formula & space group & case & theory & remark & result & measured \\
\hline
beta-zirconium nitride bromide & - & - & r²SCAN+D4 & - & volume 18.9 Å³ per atom & ZrNBr (Pmmn): volume 21.37 Å³/atom (diffraction) \\
trigonal Ga$_{3}$Co$_{2}$ & P-3m1 & - & r2SCAN meta-GGA & - & energy of formation -0.16 eV per atom & - \\
TlI & Fm-3m & - & HSE06 hybrid DFT & - & theoretical least direct gap 2.75 eV; theoretical band gap with spin-orbit coupling 2.37 eV & TlI (Cmcm): band gap 2.8 eV, band gap 2.87 eV (single crystal, 2 K, polarised reflectance) \\
orthorhombic NiScY & Pnma & - & r2SCAN meta-GGA & - & energy of formation -0.30 eV per atom & - \\
B2 CoHf & Pm-3m & - & r2SCAN meta-GGA & - & energy of formation -0.41 eV per atom & formation enthalpy -85.6 kJ/mol (298 K, direct synthesis calorimetry) \\
tetragonal FeLaSi & P4/nmm & no spin & DFT (PBE) & - & energy of formation -0.58 eV per atom & - \\
rhombohedral Ni$_{7}$Ba$_{12}$ & R-3m & - & r2SCAN meta-GGA & - & density 4.16 g/cm³; cohesive energy 2.84 eV/atom; states at Fermi level 0.86 per eV per atom & - \\
cubic tin(II) fluoride & Fm-3m & - & r2SCAN meta-GGA & - & net moment 0.00 μB per atom & - \\
GaAs with 10^19.15 zinc dopant atoms per cubic centimetre, synthesized at 800 °C with the anion share set to 0.7 & - & - & VASP (PBEsol with hybrid band edges) & in holes, at the solubility limit & log10 of the doping limit per cm³ 20.08 & - \\
hP12-tungsten diboride & - & - & r2SCAN meta-GGA & - & energy of formation -0.33 eV per atom & - \\
CsCuTeS3 & P213 & - & HSE06 hybrid DFT & - & theoretical band gap 2.77 eV & CsCuTeS3 (cubic): band gap 2.15 eV \\
orthorhombic aluminium oxybromide & Pmmn & - & HSE06+D3 & - & volume 16.0 Å³ per atom & - \\
langasite-type STGS & - & - & r²SCAN+U, scaled to measurement & - & energy of Mn⁴⁺'s ²E line from r2SCAN+U 1.85 eV & - \\
PbCuI3 & P-3m1 & - & HSE06 hybrid DFT & - & theoretical band gap 2.68 eV & - \\
brucite magnesium dihydroxide & P-3m1 & - & evGW0 & - & theoretical band gap 8.69 eV & - \\
Na3Er2Cl9 & R32 & - & r2SCAN meta-GGA & - & density 3.14 g/cm³; energy above competing phases 11 meV/atom & - \\
tetragonal sodium thioantimonate & - & - & r2SCAN meta-GGA & - & energy of formation -0.94 eV per atom & - \\
monoclinic BiCa$_{2}$F & P2$_{1}$/c & H interstitial defect & r²SCAN+rVV10, against HSE06's band edges & - & defect's acceptor level, above the valence-band top 0.63 eV; defect's deepest level, from the nearer band edge 0.63 eV & - \\
tetragonal Ru$_{2}$CsS$_{2}$ & I4/mmm & (001) surface, another cut & DFT (PBE) & - & surface energy 0.46 J/m² & - \\
Al overlayer separated from the (110) face of GaP by 1 silicon planes & - & - & DFT (PBEsol) & - & work of separation 2.39 J/m² & - \\
tetragonal AlLaSi & I4$_{1}$md & (110) surface & r2SCAN meta-GGA & - & surface energy 1.13 J/m² & - \\
AlN: AlN with 1 C and 2 O added, and 2 N removed, in charge state −2, structure 4df0c4 & - & - & our DFT code (PBEsol) & - & energy from the start -1.80 eV & - \\
orthorhombic Os$_{6}$Mg$_{15}$Sb$_{2}$H$_{36}$ & Imm2 & start: r²SCAN & GW (G0W0@r²SCAN) & - & theoretical band gap 3.43 eV & - \\
rhombohedral bismuth oxide iodide & R-3m & no spin & r²SCAN+rVV10 & - & theoretical band gap 1.95 eV & BiOI (matlockite, P4/nmm): band gap 1.74 eV (indirect) \\
triclinic uranyl molybdate & P-1 & - & r²SCAN+rVV10 & - & energy of formation -2.65 eV per atom & UMoO6 (P21/c): formation enthalpy -1972 kJ/mol (give or take 0.017, at 298 K, by scanning calorimetry of its decomposition) \\
monoclinic Pb$_{2}$CaO$_{5}$ & C2/c & (001) surface & r²SCAN+rVV10 & perhaps lowered by a distortion & surface energy 0.76 J/m² & - \\
trigonal Ca$_{2}$TeCl$_{2}$ & P-3m1 & S substituting for Cl & the study of a defect (r²SCAN+rVV10, against HSE06's band edges, with one trapped carrier's self-interaction removed) & - & defect's formation energy in mid-gap, under the growth that favours it 0.16 eV & - \\
Si: the Si(001) surface with 2 B, 1 P and 2 H added, and 2 Si removed, structure 3960bf & - & - & our DFT code (PBEsol) & - & energy from the start -2.91 eV & - \\
tetragonal Pt$_{3}$Er$_{5}$ & I4/mcm & - & r2SCAN meta-GGA & - & density 12.98 g/cm³; energy above competing phases 89 meV/atom; states at Fermi level 0.71 per eV per atom & - \\
CAN-structured GaPO$_{4}$ molecular sieve under 2 bar at 365 K & - & 10% CF4 in N2, emptied to 0.02 bar & VASP (rev-vdW-DF2) & - & working capacity 0.184 mmol/g & - \\
NiSi2 & Fm-3m & (331) surface, no spin & DFT (PBE) & - & surface energy 1.12 J/m² & - \\
BaRuP & P4/nmm & - & r²SCAN+rVV10 & - & net moment 0.00 μB per atom & - \\